Simulation summary

* VPtSi [F-43m], at the lattice parameters of VRuSi: PET-OMat-S (machine-learned potential) lowest optical phonon frequency at Γ (imaginary shown as negative) 262.9 cm⁻¹
* ordered Hg0.25Zn0.75Se0.5Te0.5 [Pmm2], +1% axial strain in the [100] direction: PET-MAD-S 1.6+D3(BJ) (machine-learned potential) lowest optical phonon frequency at Γ (imaginary shown as negative) 26.57 cm⁻¹
* ordered W1.5Mo0.5IrCu [Pm]: SevenNet-l3i5 (machine-learned potential) lowest optical phonon frequency at Γ (imaginary shown as negative) 57.66 cm⁻¹
* ordered Ta0.5Nb0.5N [P3m1]: SevenNet-0 (machine-learned potential) lowest optical phonon frequency at Γ (imaginary shown as negative) 66.21 cm⁻¹
* NbMo [Cmm2]: PET-OMat-S (machine-learned potential) lowest optical phonon frequency at Γ (imaginary shown as negative) 60.63 cm⁻¹
* TaNb5N6 [Cm]: PET-OMAD-S (machine-learned potential) lowest optical phonon frequency at Γ (imaginary shown as negative) 146.8 cm⁻¹
* Al3As2P [P3m1]: DFT (PBEsol) lowest optical phonon frequency at Γ (imaginary shown as negative) 65.32 cm⁻¹, orientationally averaged electronic relative permittivity εr,∞ 9.108, direction-averaged n(0) 3.018, ne − no -0.002
* Mg2SSe [P4/mmm], +1.5% uniaxial strain along [110], other dimensions held: DFT (PBEsol) lowest optical phonon frequency at Γ (imaginary shown as negative) 85.04 cm⁻¹
* ordered Sn0.25Ge0.75 [P6_3mc], +1% (0001) biaxial strain, out-of-plane dimension fixed: MACE-MPA-0 (machine-learned potential) lowest optical phonon frequency at Γ (imaginary shown as negative) 41.79 cm⁻¹
* CdSc2SnO6 [P-6m2]: SevenNet-l3i5 (machine-learned potential) lowest optical phonon frequency at Γ (imaginary shown as negative) -202.3 cm⁻¹
* GaAl2N3 [Immm], biaxial ε∥ = +1%, (001) plane: DFT (PBE) lowest optical phonon frequency at Γ (imaginary shown as negative) 178.6 cm⁻¹, orientationally averaged electronic relative permittivity εr,∞ 6.136, direction-averaged n(0) 2.477; vs lab value: GaAl2N3 (alloy, P63mc): refractive index 2.174 (film, in the basal plane, prism coupling at 632.8 nm)
* GaAl2As3 [I-4m2], +2% (001) biaxial strain, out-of-plane dimension fixed: DFT (PBE) lowest optical phonon frequency at Γ (imaginary shown as negative) 81.09 cm⁻¹
* TiSiC2 [P3m1], -2% biaxial strain in the (0001) plane: DFT (LDA) lowest optical phonon frequency at Γ (imaginary shown as negative) 189.9 cm⁻¹
* ordered ZnSe0.5Te0.5 [P2]: Stillinger-Weber (force field) (remark: doubtful: it relaxed to a cell whose proportions differ from the given one's by over 8%) lowest optical phonon frequency at Γ (imaginary shown as negative) 45.78 cm⁻¹
* InGa2NAs2 [P3m1]: DFT (PBE) lowest optical phonon frequency at Γ (imaginary shown as negative) 40.71 cm⁻¹
* InBSBr4 [F-43m]: PET-MAD-S 1.6 (machine-learned potential) lowest optical phonon frequency at Γ (imaginary shown as negative) -63.64 cm⁻¹
* NiSi2 [Fm-3m]: DFT (PBEsol) lowest optical phonon frequency at Γ (imaginary shown as negative) 310.3 cm⁻¹
* TaWAl6 [C2/m]: PET-MAD-S 1.6 (machine-learned potential) lowest optical phonon frequency at Γ (imaginary shown as negative) 120.7 cm⁻¹
* zinc-blende GaN [F-43m], +2.4% (110) biaxial strain, out-of-plane dimension fixed: Tersoff (force field) lowest optical phonon frequency at Γ (imaginary shown as negative) 727.7 cm⁻¹
* LiSrLaNb3O9 [P3m1]: SevenNet-0 (machine-learned potential) lowest optical phonon frequency at Γ (imaginary shown as negative) -133.5 cm⁻¹
* HfZrTiN3 [P3m1]: PET-OMAD-S (machine-learned potential) lowest optical phonon frequency at Γ (imaginary shown as negative) 126.3 cm⁻¹
* ordered Ba0.5Sr0.5RuO3 [Imm2]: MACE-MPA-0 (machine-learned potential) lowest optical phonon frequency at Γ (imaginary shown as negative) -30.99 cm⁻¹
* HfPdSi [Pnma], at 5 GPa: DFT (PBE) lowest optical phonon frequency at Γ (imaginary shown as negative) 97.76 cm⁻¹
* GdScO3 [P3m1]: SevenNet-0 (machine-learned potential) lowest optical phonon frequency at Γ (imaginary shown as negative) 125.9 cm⁻¹